First-principles data

Within PBE+U, rock-salt VN (Fm-3m) is found to have an atomic volume of 9 Å^3/atom. Experimentally, it has a volume of 8.79 Å³/atom (diffraction). Within DFT-PBEsol, V₂CAs MAX phase is found to have a magnetic moment of 0.0 μ_B/atom. Within PET-OMat, Reuss's bound at 300 K, on a structure that the potential relaxed and DFT didn't, AlB2-type TaB₂ is found to have a bulk modulus B0 of 273 GPa. In experiments on it, the bulk modulus is 336.3 GPa (AlB2-type hexagonal, powder, equation of state from high-pressure X-ray diffraction). Ti₄AlN₃ MAX phase was studied in rVV10, where its lattice parameter a equals 3.008 Å and its cell parameter along the c axis equals 23.541 Å. When Ti4AlN3 (P63/mmc) is measured, a = 2.988 Å (powder, X-ray diffraction). Eu2O2(SO4) (C2/c) was studied in rVV10, where its lattice parameter a equals 13.836 Å, its unit-cell parameter b equals 4.238 Å, its cell parameter along the c axis equals 8.225 Å and its lattice angle β equals 107.57 °. Within DFT-r2SCAN, hauerite (MnS₂) is found to have an elastic stiffness coefficient c66 of 37.7 GPa. Within vdW-DF2, Ga₃Fe (P4₂/mnm) is found to have an E_form of -0.1 eV atom⁻¹. When it is measured, the formation enthalpy is -99.2 kJ/mol (powder, 298 K, direct synthesis calorimetry). Within r²SCAN0, TlInP2Se6 (P-1) is found to have a computed band gap of 3.3 eV. Ca2AlNbO6 (P21/c) was studied in DFT-PBE, where its εs equals 27. In experiments on Ca2AlNbO6 (P21/c), the static permittivity is 27 (ceramic, at 7.02 GHz). Within vdW-DF2, LuPd3 (Pm-3m) is found to have an E_form of -0.9 eV atom⁻¹. Within DFT (LDA), cassiterite (SnO₂) (remark: the highest of several in any direction) is found to have an ωLO(Γ) of 733 cm⁻¹. tetragonal Na₃SbS₄ was studied in B3LYP (remark: the highest polar mode's), where its transverse optical phonon frequency at the Γ point equals 378 cm⁻¹. schafarzikite (FeSb₂O₄) was studied in vdW-DF-cx (remark: the same as without the splitting, since it is a metal in vdW-DF-cx), where its highest zone-center phonon frequency with LO-TO splitting equals 632 cm⁻¹. Within evGW0, B20 OsSi (structure relaxed at the r²SCAN level) is found to have a computed minimum direct energy gap of 0.89 eV. In the lab, it shows a band gap of 0.34 eV (cubic FeSi type, 300 K). Within r²SCAN0, Sn₃MgCs₂Se₈ (P2₁2₁2₁) is found to have an atomic volume of 35 Å^3/atom. In the lab, Sn3MgCs2Se8 (P212121) shows a volume of 33.29 Å³/atom (293 K, diffraction). CuBaSF (P4/nmm) was studied in B3LYP, where its atomic volume equals 20 Å^3/atom. Within DFT-r2SCAN, rutile MgF₂ (P4₂/mnm) is found to have a computed minimum direct energy gap of 8.03 eV. As measured, it has an optical gap of 11.8 eV (single crystal, approximate one-photon absorption edge). Within MACE-MPA-0 (a learned potential that was trained on PBE), at its own relaxed structure and not DFT's, Pt₃Nb (P2₁/m) is found to have an E_form of -0.7 eV atom⁻¹. Within r²SCAN0, spinel FeCr2S4 (Fd-3m) is found to have a spin magnetic moment of Fe of 3.51 μ_B and a spin magnetic moment of Cr of 2.83 μ_B. When it is measured, the ordered moment is 3.69 μB (for Fe, at 4 K, by neutron diffraction, on a powder) and the ordered moment is 2.64 μB (for Cr, at 4 K, by neutron diffraction, on a powder). rhombohedral Bi₂Se₃ was studied in RPBE (remark: it relaxed far from the starting structure; from a calculation that gave no moduli), where its elastic stiffness coefficient c11 equals 52.5 GPa, its elastic stiffness coefficient c12 equals 12.6 GPa, its elastic stiffness coefficient c13 equals 0.5 GPa, its elastic stiffness coefficient c33 equals 1.6 GPa, its elastic stiffness coefficient c44 equals 0.1 GPa and its elastic stiffness coefficient c66 equals 19.9 GPa. Within B3LYP, Ti₂Na₂As₂O (I4/mmm) (remark: in its own antiferromagnetic order) is found to have a magnetic moment of 0.0 μ_B/atom. Within HSE06+D3, diaspore (AlO₂H) (Pnma) is found to have a modulus of elasticity in shear (isotropic) of 128 GPa, a tensile modulus (isotropic) of 307 GPa, a Poisson coefficient ν in the isotropic approximation of 0.195, an elastic stiffness coefficient c11 of 367 GPa, an elastic stiffness coefficient c12 of 98.0 GPa and an elastic stiffness coefficient c13 of 83.4 GPa. Experimentally, it has a shear modulus of 117.2 GPa (by Brillouin spectroscopy, on a single crystal). AlFe₃ (Fm3̄m) was studied in HSEsol, where its E_form equals -0.1 eV atom⁻¹. When AlFe3 (Fm-3m) is measured, the formation enthalpy is -78 kJ/mol (assessed experimental data). Within HSE06+D3, Al₂Ca₃Si₃O₁₂ garnet (remark: of the electrons alone, at long wavelengths) is found to have an index of refraction (n) of 1.73 and a double refraction of 0.000. As measured, Al2Ca3Si3O12 (Ia-3d) has a refractive index of 1.74 (grossular, polycrystal, at 589 nm). reedmergnerite (NaSi₃BO₈) was studied in rev-vdW-DF2, where its bulk modulus B0 equals 74 GPa. Experiment gives it a bulk modulus of 69.8 GPa (triclinic feldspar, B ordered in T1o, single crystal, 300 K, high-pressure single-crystal X-ray diffraction). Rb2TeI6 (Fm-3m) was studied in HSEsol, where its E_form equals -0.8 eV atom⁻¹. B2 AlPd (Pm3̄m) was studied in r²SCAN+D3, where its lattice parameter a equals 3.035 Å. In the lab, it shows a = 3.03 Å (B2, phase stable above 700 C). Within DFT-PBE, EuK₂SiSe₅ (P2₁/c) is found to have an E_form of -1.1 eV atom⁻¹. Within revPBE, eskolaite (Cr₂O₃) is found to have an E_form of -1.8 eV atom⁻¹. Measurements on it find a formation enthalpy of -1140 kJ/mol, or -2.363 eV/atom. L12 Pd3Sn (Pm-3m) was studied in revPBE, where its E_form equals -0.5 eV atom⁻¹. CrSc₃O₆ (R3̄) was studied in DFT-PBEsol (remark: the highest polar mode's), where its transverse optical phonon frequency at the Γ point equals 616 cm⁻¹. antifluorite Rb₂O (Fm3̄m) was studied in rVV10, where its atomic volume equals 26 Å^3/atom. In the lab, it shows a volume of 25.52 Å³/atom (diffraction).